Simulation summary

HSE06 run on In2Si2O7 (space group C2/m) finished: average volume per atom = 12 Å^3/atom; vs experiment: volume = 11.89 Å³/atom (300 K, diffraction)
PET-OMat-S (machine-learned potential) run on Al₄NP₂As (space group P-4m2) finished: G_VRH = 49.43 GPa, VRH Young's modulus = 125.7 GPa, elastic constant C11 = 168.9 GPa, elastic constant C12 = 46.66 GPa, elastic constant C13 = 69.89 GPa, elastic constant C33 = 117.3 GPa
PET-OMat-S (machine-learned potential) run on ordered Y₂In₀.₅Al₀.₅ (space group P-6m2) finished: formation enthalpy = -0.3 eV/atom
SG4 run on Sr₄Ir₂Pt₂C₃N (space group Fmmm) finished: formation enthalpy = -0.2 eV/atom
LDA run on Li₃H₃ICl₂Br₃ (space group Cm) finished: conduction-band effective mass = 0.35 m₀
rVV10 run on Sn₂PtSeS₅ (space group Cm) finished: B_0 = 37 GPa
mBEEF run on MgGa₃ (space group Pm-3m) (remark: doubtful) finished: mean Fermi speed = 12.58 10⁵ m/s
r2SCAN run on Pb4SSe2Te (space group R3m) finished: lowest optical-branch frequency at the BZ center (negative for an imaginary mode) = 17.31 cm^-1
PBEsol run on VCoGe (space group F-43m) finished: G_VRH = 95.28 GPa, VRH Young's modulus = 245.9 GPa, elastic constant C11 = 317.1 GPa, elastic constant C12 = 135.1 GPa, elastic constant C44 = 98.23 GPa
rVV10 run on ordered InGaTe₁.₅Se₁.₅ (space group Cm) finished: B_0 = 31 GPa
vdW-DF3-opt1 run on HfIrCu (space group Cmcm), +1.6% biaxial strain parallel to (010) finished: average volume per atom = 16 Å^3/atom
HISS run on CN (space group Pnnm), -3% biaxial strain parallel to (010) finished: theoretical E_gap = 6.6 eV
rev-vdW-DF2 run on Te2Se (space group R3m), +1.2% biaxial strain in the (0001) plane (remark: without LO-TO splitting) finished: highest Γ-point phonon frequency = 188 cm^-1
HSE06 run on Pt₅Al (space group P-62m) finished: elastic constant C33 = 310.0 GPa, elastic constant C44 = 47.32 GPa, ν_VRH = 0.417, longitudinal sound speed in the polycrystalline material = 4.081 km s⁻¹, transverse sound velocity v_t of the polycrystalline aggregate = 1.542 km s⁻¹, Θ_D (elastic) = 211.6 K
PBEsol run on Ta₂PtPd (space group Cmmm), +0.5% biaxial strain parallel to (001) (remark: without LO-TO splitting) finished: highest Γ-point phonon frequency = 200 cm^-1
r2SCAN run on Zr₂Ru₃GeSi₃ (space group Amm2), fixed Zr₂Ru₃PdSi₃ cell finished: average nearest-neighbor distance = 2.514 angstrom, Ge-site bond length averaged over the 5 nearest neighbours = 2.567 angstrom
rSCAN run on Ir2ZnAl (space group Fm-3m) finished: DOS near E_F (about ±0.2 eV) = 0.230 states/eV per atom, mean Fermi speed = 10.35 10⁵ m/s
LDA run on LiIBr₂ (space group R-3m) finished: lowest optical-branch frequency at the BZ center (negative for an imaginary mode) = 54.62 cm^-1
PET-OMat-S (machine-learned potential) run on ordered Mg₀.₅Cd₁.₅Pd (space group P6/mmm) finished: G_VRH = 14.52 GPa, VRH Young's modulus = 40.78 GPa, elastic constant C11 = 72.88 GPa, elastic constant C12 = 64.87 GPa, elastic constant C13 = 58.89 GPa, elastic constant C33 = 152.4 GPa
r²SCAN+D3(BJ)-ATM run on Ba₂CdTeO₆ (space group R-3) finished: lowest optical-branch frequency at the BZ center (negative for an imaginary mode) = 20.00 cm^-1, average high-frequency dielectric constant = 4.109, direction-averaged n(0) = 2.027
PET-OMat-S (machine-learned potential) run on Sc₂SnSe (space group R-3m) finished: G_VRH = 18.44 GPa, VRH Young's modulus = 50.74 GPa, elastic constant C11 = 85.99 GPa, elastic constant C12 = 45.72 GPa, elastic constant C13 = 67.61 GPa, elastic constant C33 = 98.32 GPa
SG4 run on ordered CoSi₀.₇₅Ge₁.₂₅ (space group P-43m) finished: DOS near E_F (about ±0.4 eV) = 0.449 states/eV per atom, formation energy referenced to the Fm-3m phases of CoSi₂ and CoGe₂ = 38.40 meV/atom
r2SCAN run on LaLuO3 (space group P-6m2) finished: formation enthalpy = -3.5 eV/atom
HSE06 run on M'-YTaO4 (space group P2/c), +1.5% shear strain between [010] and [100] (remark: without LO-TO splitting) finished: highest Γ-point phonon frequency = 827 cm^-1; vs experiment: unstrained YTaO4 (M' (modified monoclinic), P2/c): highest zone-centre phonon = 818 cm⁻¹ (powder, Raman-active modes only, Raman spectroscopy)